First-principles data

rocksalt magnesium monosulfide | LDA | atomic volume: 16.9 A^3/atom [lab value: volume 17.61 Å³/atom (diffraction)]
gamma-copper monoiodide in F$\bar{4}$3m, No. 216 | r²SCAN | unit-cell parameter a: 6.020 Å [lab value: a = 6.05 Å (zincblende, 298 K)]
hexagonal pentatitanium trisilicide | vdW-DF-cx | stiffness matrix element C33: 282 GPa | stiffness matrix element C44: 96.0 GPa | stiffness matrix element C66: 87.6 GPa [lab value: C33 268 GPa (hexagonal Ti5Si3, 298 K), C44 93 GPa (hexagonal Ti5Si3, 298 K), C66 89.3 GPa (single crystal, rectangular parallelepiped resonance)]
Na$_{2}$Be$_{4}$B$_{4}$O$_{11}$ in P1, No. 1 | rev-vdW-DF2 | ΔE$_{f}$: -2.63 eV atom⁻¹
GdAl2 in Fd-3m | GGA-PBE | unit-cell parameter a: 7.914 Å [lab value: a = 7.906 Å (Cu2Mg type)]
InSmBa$_{2}$Te$_{5}$ in Cmc2$_{1}$, No. 36 | rVV10 | ΔE$_{f}$: -1.31 eV atom⁻¹
alpha-aluminum(III) oxide in R$\bar{3}$c, No. 167 | B3LYP | ΔE$_{f}$: -3.37 eV atom⁻¹ [lab value: formation enthalpy -1675.7 kJ/mol, or -3.4735 eV/atom (α)]
Cd3As2 in I41/acd | revPBE | ΔE$_{f}$: -0.10 eV atom⁻¹ [lab value: formation enthalpy -41.84 kJ/mol (tetragonal, 298 K)]
1T-titanium(IV) selenide | r2SCAN, Reuss's bound, as under hydrostatic pressure | K$_{0}$: 19 GPa
TlSe-type thallium indium telluride | B3LYP | theoretical min. direct gap: 1.87 eV
CdCs$_{2}$Ge$_{3}$Se$_{8}$ in P2$_{1}$2$_{1}$2$_{1}$, No. 19, r2SCAN+rVV10 optimized structure | G0W0 from r2SCAN, plus r2SCAN's shift by spin-orbit coupling | theoretical min. direct gap: 2.88 eV [lab value: band gap 2.49 eV (orthorhombic)]
TmIn3 in Pm-3m | PBE+D3 | unit-cell parameter a: 4.554 Å [lab value: a = 4.455 Å (diffraction)]
cervantite (antimony dioxide) | MS2 | atomic volume: 13.1 A^3/atom [lab value: volume 12.90 Å³/atom (diffraction)]
tetragonal lanthanum oxide chloride | RPBE | ΔE$_{f}$: -3.02 eV atom⁻¹ [lab value: formation enthalpy -993.7 kJ/mol (powder, 298 K)]
Cs$_{2}$AgBiBr$_{6}$ (caesium silver bismuth bromide) in Fm$\bar{3}$m, No. 225 | PET-OMAD, harmonic, on a structure that the potential relaxed and DFT didn't (remark: without LO-TO splitting) | highest phonon wavenumber at q = 0 (without LO–TO splitting): 174 cm-1 [lab value: highest zone-centre phonon 175 cm⁻¹ (single crystal, Raman spectroscopy at 532 nm)]
cubic rubidium hexabromostannate(IV), r2SCAN+rVV10 optimized structure | QSGW | theoretical min. direct gap: 4.29 eV
PdSe in P42/mbc | r²SCAN | ΔE$_{f}$: -0.39 eV atom⁻¹
double perovskite TaYbBa$_{2}$O$_{6}$ | HSEsol | m$_{spin}$(Yb): 0.98 μ_B
rocksalt rubidium fluoride, using the r²SCAN-relaxed structure | r2SCAN with independent particles and r2SCAN's gap, at long wavelengths | refractive index: 1.46 | double refraction: 0.000 [lab value: refractive index 1.394 (at 750 nm)]
Li$_{6}$Rb$_{5}$B$_{11}$O$_{22}$ in C2, No. 5 | r²SCAN | cohesive energy: 5.74 eV atom⁻¹
InSmBa$_{2}$Se$_{5}$ in Cmc2$_{1}$, No. 36 | LDA | ΔE$_{f}$: -1.66 eV atom⁻¹
cubic diamond (carbon) | SCAN | K$_{0}$: 467 GPa [lab value: bulk modulus 442 GPa (diamond, ultrasonic measurement)]
Eu$_{2}$O$_{2}$(SO$_{4}$) (europium oxysulfate) in C2/c, No. 15 | optB88-vdW | unit-cell parameter a: 13.725 Å | b lattice parameter: 4.232 Å | lattice constant c: 8.209 Å | lattice angle β: 107.72 °
rhodochrosite (manganous carbonate) in R$\bar{3}$c, No. 167 | rev-vdW-DF2 | unit-cell parameter a: 4.778 Å | lattice constant c: 15.475 Å [lab value: a = 4.768, c = 15.635 Å (rhodochrosite, single crystal, X-ray diffraction)]
tetragonal sodium tetrathiophosphate in P$\bar{4}$2$_{1}$c, No. 114 | vdW-DF-cx | theoretical band-gap energy: 2.18 eV [lab value: band gap 4.05 eV (powder, UV-vis diffuse reflectance)]
Nb3Au in Pm-3n | revPBE | sound velocity, longitudinal: 4.86 km s⁻¹ | shear wave velocity: 2.35 km s⁻¹ | T$_{D}$: 292 K [lab value: Debye temperature 253 K (by calorimetry)]
PbFCl-type strontium chloride fluoride | BEEF-vdW | unit-cell parameter a: 4.206 Å | lattice constant c: 7.129 Å [lab value: a = 4.126 Å (PbFCl type)]
2-MnP4 in P-1 | BEEF-vdW | ΔE$_{f}$: -0.34 eV atom⁻¹
NaCl-type rubidium iodide | RPBE | highest Γ phonon frequency (with NAC): 86.3 cm-1 | ν$_{LO}$(Γ): 86.3 cm-1 [lab value: zone-centre LO phonon 99 cm⁻¹ (NaCl structure, 298 K, IR reflectivity analysis)]
Ti$_{3}$O$_{5}$(OH)$_{2}$ (protonated trititanate) in C2/m, No. 12 | r2SCAN+rVV10 | atomic volume: 11.4 A^3/atom [lab value: volume 11.31 Å³/atom (300 K, diffraction)]
KCl (muriate of potash) | optB88-vdW | K$_{0}$: 20 GPa [lab value: bulk modulus 17.5 GPa (295 K)]
α-VIr in Cmmm | rVV10 | unit-cell parameter a: 5.867 Å | b lattice parameter: 6.806 Å | lattice constant c: 2.833 Å [lab value: a = 5.791, b = 6.756, c = 2.796 Å (diffraction, on the paper's own axes)]